MgHgSe₂ (112̄0) surface in P3m1, 4.3 Å film
functional: WC
VBM depth below vacuum: 6.06 eV

Ge2SeTe in P3m1, neutral Ge vacancy (site 4 of 6), 36-atom cell
functional: r²SCAN
displacement d_max of the most displaced host atom: 0.278 Å

InGa₅N₆ in Pm, point defect C_N (site 6 of 6), 8.33% C
functional: HSE06+D3(BJ)
calculated largest energy gap near the Fermi level: 1.768 eV
calculated electronic gap between occupied and empty levels: 0.000 eV

ZrBr in R3̄m, atomically thin sheet, 2 layers
functional: PBE+D3(BJ)
remark: doubtful
work function φ: 3.46 eV

B2 ScAg in Pm-3m, (110) surface, 4.8 Å film
functional: GGA-PBEsol
density of states within about 0.2 eV of the Fermi energy: 1.217 states/eV per atom

MgZn₄SSe₄ (112̄0) surface in R3m, 8.1 Å film
functional: GGA-PBE
electron affinity (EA): 3.79 eV

Hf₃TiC₂N₂ in P4mm
functional: GGA-PBE
remark: without LO-TO splitting
highest phonon wavenumber at q = 0 (without LO–TO splitting): 613 cm^-1

CoNiCu in Imm2, (010) surface, 7.0 Å film
functional: GGA-PBEsol
mean distance to the closest neighbouring atom: 2.408 Å
slab thickness between the outermost nuclei: 5.322 Å
min. internuclear distance: 2.376 Å

B20 NiSi in P213, (001) surface, 9.0 Å film
functional: LDA
work function φ: 4.97 eV
experiment: NiSi (Pnma): work function 4.7 eV

SnSi₃Ge₄ in P3m1, point defect Ga_Sn, 1 in 4
functional: GGA-PBEsol
density of states within about 0.4 eV of the Fermi energy: 0.095 states/eV per atom

ScGaN₂ (112̄0) surface in R3̄m, 6.2 Å film
functional: LDA
VBM depth below vacuum: 4.32 eV

WMo₂ReS₈ in Pmm2, neutral point defect Wᵢ, 24-atom cell
functional: PBE+D3(BJ)
remark: doubtful: the cells may differ in a second way, such as a distortion that only some of them made, so their differences needn't come from the stated change
density of states within about 0.4 eV of the Fermi energy: 0.236 states/eV per atom

In₃Ga₂Al₃P₃N₅ in Cm
functional: r²SCAN
remark: doubtful: it includes the strain energy of another functional's geometry
enthalpy of mixing ΔH_mix from the Cm end members In₃Ga₂Al₃P₈ and In₃Ga₂Al₃N₈: 227.0 meV atom⁻¹

MgScGaO₄ in R3m, neutral point defect Va_O (next to 1 Mg and 3 Sc), 28-atom cell
functional: GGA-PBE
mean outward displacement of first-shell atoms from the defect site: 0.000 Å
displacement d_max of the most displaced host atom: 0.233 Å

layered LiCoO₂ in R3̄m, under +2% of biaxial strain in the (0001) plane
functional: PBE0
calculated largest energy gap near the Fermi level: 4.839 eV
calculated electronic gap between occupied and empty levels: 4.839 eV

HfTiGe₂ (010) surface in Amm2, 7.6 Å film
functional: MS2
remark: doubtful: it includes the strain energy of another functional's geometry
γ_surf: 1.87 J m⁻²

Cd₄SeTe₃ (010) surface in Cm, 9.2 Å film
functional: r2SCAN+D3(BJ)
remark: doubtful: it includes the strain energy of another functional's geometry
γ_surf: 0.33 J m⁻²

WMoSe₃Te in P3m1, point defect Cr_Mo, 1 in 4
functional: rev-vdW-DF2
calculated largest energy gap near the Fermi level: 0.413 eV
calculated electronic gap between occupied and empty levels: 0.413 eV

VMoC (100) surface in I4̄m2, 6.2 Å film
functional: r²SCAN
work function φ: 4.39 eV

SnSSe in Cm, atomically thin sheet, 2 layers
functional: PBE+D3(BJ)
calculated bandgap energy: 0.79 eV
experiment: SnSSe (alloy, P-3m1): band gap 1.59 eV (nanostructure, diffuse reflectance)

tetragonal BaSnF₄
functional: PBE+D3(BJ)
mean atomic volume: 17.6 Å³ per atom

Au₄Ag in Immm
functional: PET-OMAD-S (machine-learned potential)
mean atomic volume: 16.9 Å³ per atom

SiS2 in P21/c, sheet, 2 layers
functional: PBE+D3(BJ)
cleavage energy Ecl: 0.26 J m⁻²

FeSb2 in Pnnm, (001) surface, 4.7 Å film
functional: MACE-MPA-0 (machine-learned potential)
γ_surf: 0.88 J m⁻²

MoCo2B4 in Immm, (001) surface, 12.4 Å film
functional: GGA-PBEsol
remark: doubtful: it includes the strain energy of another functional's geometry
γ_surf: 2.66 J m⁻²

Ti2HfCN2 in Imm2, neutral Ti vacancy (site 2 of 2), 30-atom cell, from the pure elements
functional: PET-OMat-S (machine-learned potential)
defect formation enthalpy ΔHf: 4.16 eV

Al₂GeSiO₇ (010) surface in Cm, 7.9 Å film
functional: GGA-PBEsol
electron affinity (EA): 4.53 eV

2H-MoTe₂ in P6₃/mmc, atomically thin sheet, 3 layers
functional: LDA
calculated minimum direct band gap: 1.036 eV
experiment: bulk MoTe2 (P63/mmc): smallest direct gap 1.06 eV (spectroscopic ellipsometry)

Cs₂AgInBrCl₅ in I4mm
functional: GGA-PBEsol
shear sound speed (polycrystalline): 1.664 km s⁻¹
Debye characteristic temperature from elastic data: 181.4 K

MgAl in R3̄m
functional: LDA
density of states within about 0.2 eV of the Fermi energy: 0.399 states/eV per atom
avg. Fermi velocity vF: 12.09 10⁵ m/s

FeB-type ZrSi (001) surface, 5.3 Å film
functional: LDA (VWN)
density of states within about 0.2 eV of the Fermi energy: 1.051 states/eV per atom

PdNiGeSi (001) surface in P2₁, 16.7 Å film
functional: r2SCAN+rVV10
work function φ: 4.59 eV